{"formula": "MgAl2O4 spinel", "xc": "r2SCAN0", "static dielectric constant": 8, "measured": "static permittivity = 8.14 (cubic spinel, ceramic, Hakki-Coleman dielectric resonator)"}
{"formula": "N2 Sb1 Th2", "sg": "I4/mmm", "xc": "r2SCAN", "shear modulus [GPa]": 37.2, "Young's modulus [GPa]": 96}
{"formula": "BaCuGe", "sg": "P-6m2", "case": "(11-22) surface", "xc": "r2SCAN", "surface energy [J/m2]": 0.7}
{"formula": "Ga1 O3 Sc1", "sg": "C2/m", "case": "temperature: 300", "xc": "r2SCAN", "lattice thermal conductivity along [001] at room temperature obtained by solving the BTE with r2SCAN force constants [W/mK]": 18.33}
{"formula": "Ca1 P1 Rh1", "sg": "P2_13", "xc": "r2SCAN", "spin polarization of the current (negative for minority spin) [%]": 0.00, "smallest principal plasma frequency [eV]": 2.48, "plasma frequency maximized over polarization directions [eV]": 2.48, "electron mean free path–resistivity product λρ_0 [10⁻¹⁶ Ω m²]": 37.9, "best-axis resistivity scaling figure of merit ρ0 × λ [10⁻¹⁶ Ω m²]": 37.9, "resistivity–mean free path product along the least favorable axis [10⁻¹⁶ Ω m²]": 37.9}
{"formula": "orthorhombic YF3", "sg": "Pnma", "xc": "Boltzmann equation in r2SCAN", "fractional contribution of intermode tunnelling to κph at room temperature from the phonon Boltzmann equation in r2SCAN [%]": 12.41, "κL,max/κL,min (r2SCAN, 300 K)": 1.57, "minimum over directions of the r2SCAN lattice thermal conductivity (LTC) at room temperature [W/mK]": 3.18, "mean fractional phonon linewidth ⟨Γ/ω⟩ at room temperature from r²SCAN [%]": 2.5, "κl,avg (300 K, phonon BTE, r2SCAN) [W/mK]": 4.38}
{"formula": "As1 In1 Se1", "sg": "Pnma", "xc": "HSE06", "theoretical smallest valence-to-conduction band separation at the same k-point [eV]": 1.27, "bandgap calculated with spin–orbit coupling (SOC) [eV]": 1.24}
{"formula": "Pd2 Se1", "sg": "Pnma", "xc": "r2SCAN", "ΔHf [eV per atom]": -0.2}
{"formula": "Sn3 Te3 Y10", "sg": "P-62m", "xc": "r2SCAN+rVV10", "V/N [Å3/atom]": 28}
{"formula": "CaBiTaO5", "sg": "P21/c", "xc": "r2SCANh, of the electrons alone, at long wavelengths", "refractive index n": 2.222, "n_max − n_min": 0.146}
{"formula": "ScSbTe3", "sg": "R3m", "case": "(11-20) surface", "xc": "r2SCAN+rVV10", "surface energy [J/m2]": 0.6}
{"formula": "In1 K2 Na1 Sb2", "sg": "Cmce", "case": "temperature: 300, mass of: K, mass: 133.0", "xc": "Boltzmann equation in the hybrid HSE06, with K's mass set to 133", "relative coherence contribution to the lattice thermal conductivity at room temperature (BTE, HSE06, mass of one element modified) [%]": 10.82, "relative contribution of four-phonon processes to the scattering of heat-carrying modes at room temperature, from the HSE06 Boltzmann transport equation with the atomic mass of one element modified [%]": 11.7, "κL-weighted median phonon MFP at room temperature (HSE06 BTE, one element's atomic mass modified) [nm]": 28.0, "a-axis phonon thermal conductivity κph at room temperature from HSE06 Boltzmann transport with one element's mass artificially changed [W/mK]": 1.09, "lattice thermal conductivity along the b axis at room temperature from the Boltzmann transport equation in HSE06 with the atomic mass of one element changed [W/mK]": 0.57, "κ_lat,c (300 K, BTE, HSE06, mass substitution on one element) [W/mK]": 1.15}
{"formula": "HfZrN2", "sg": "R-3m", "xc": "PBEsol", "incompressibility [GPa]": 276}
{"formula": "Ca1 N2 Sn1", "sg": "Pna2_1", "xc": "HSE06", "theoretical smallest valence-to-conduction band separation at the same k-point [eV]": 2.53, "calculated density [g/cc]": 4.72, "ΔE vs. competing phases [meV atom⁻¹]": -24, "measured": "Ca1 N2 Sn1 (R-3m): band gap = 2.3 eV (UV-vis diffuse reflectance)"}
{"formula": "NiPd3Si4", "sg": "P21/m", "xc": "r2SCAN", "net magnetization [Bohr magnetons per atom]": 0.0}
{"formula": "Ba3 Ge2 N2", "sg": "P2_1/m", "xc": "phonons alone in r2SCAN, at 300 K", "electronic mean free path ℓ at room temperature calculated with r²SCAN [nm]": 9.1}